Calculated properties

Ag5CuInSn (Pmm2), 1 + 1 superlattice by PW91 -> density of states within about 0.4 eV of the Fermi level 0.292 states/eV per atom
KInOSe (Pmm2) by PBE+D3(BJ) -> density of states within about 0.4 eV of the Fermi level 0.126 states/eV per atom
alpha-Ti (P63/mmc) by PBEsol -> density of states within about 0.4 eV of the Fermi level 1.207 states/eV per atom, Drude plasma energy (mean over directions) 3.952 eV, Drude plasma energy (in the basal plane) 3.897 eV, Drude plasma energy (along c) 4.059 eV, resistivity times mean free path, ρλ (mean over directions) 11.33 10⁻¹⁶ Ω m², resistivity times mean free path, ρλ (in the basal plane) 12.45 10⁻¹⁶ Ω m² [experimental value: plasma energy = 2.52 eV (Drude fit by eye to infrared optical constants)]
Zr4C2SeS (P-3m1), 2 + 2 superlattice by r²SCAN (remark: doubtful: differences from other cells or methods may come from unequal k-meshes, smearings or other settings) -> density of states within about 0.4 eV of the Fermi level 0.223 states/eV per atom
TlGaSeTe (R3m) by LDA -> density of states within about 0.4 eV of the Fermi level 0.170 states/eV per atom
MnCoRu2O6 (R3), 1 + 1 superlattice by PBEsol (remark: not the ground state) -> density of states within about 0.4 eV of the Fermi level 0.811 states/eV per atom, spin polarisation near the Fermi level -5.33 %, largest spin moment on one atom 2.768 μB
BaNi2AsP (Cmme), 2 + 2 superlattice by PBE -> density of states within about 0.4 eV of the Fermi level 0.735 states/eV per atom
Cu2OS (P-4m2) by MS2 -> density of states within about 0.4 eV of the Fermi level 0.435 states/eV per atom
NbMoSSeTe2 (P3m1), 1 + 1 superlattice by LDA (remark: doubtful) -> density of states within about 0.4 eV of the Fermi level 0.477 states/eV per atom
Heusler Co2MnTi (Fm-3m) by PBEsol -> density of states within about 0.4 eV of the Fermi level 0.583 states/eV per atom, spin polarisation near the Fermi level 46.32 %, largest spin moment on one atom 3.046 μB
AgPt (P4/mmm), 1 + 1 superlattice by PBE (remark: doubtful) -> density of states within about 0.4 eV of the Fermi level 0.703 states/eV per atom
Be4CuCd (F-43m) by LDA (remark: doubtful) -> density of states within about 0.4 eV of the Fermi level 0.150 states/eV per atom